Computed values

Within r²SCAN+rVV10, Ba3InB9O18 (P63/m) is found to have a magnetic moment per atom of 0.00 μ_B/atom. TlLiCs2F6 (Fm-3m) was studied in HSE06, where its magnetic moment per atom equals 0.00 μ_B/atom. CaMnO3 (R-3c) was studied in HSE06, where its computed electronic band gap equals 2.53 eV. Measurements on CaMnO3 (Pnma) find an optical gap of 1.55 eV (at room temperature, from the onset of optical conductivity). Within r²SCAN+D4, H4P2O2 (P1) is found to have a magnetic moment per atom of 0.00 μ_B/atom. Cs2Ga2Te3Se (Imm2) was studied in HSE06, where its computed electronic band gap equals 1.91 eV. Within LDA, PtRe3Hf9Si (P63/mmc) is found to have a ΔEf of -0.47 eV per atom. VFePb2O6 (P4mm) was studied in r²SCAN+U, where its magnetic moment per atom equals 0.00 μ_B/atom. Within r2SCAN, LiMn2C2 (I4/mmm) is found to have a ΔEf of 0.17 eV per atom.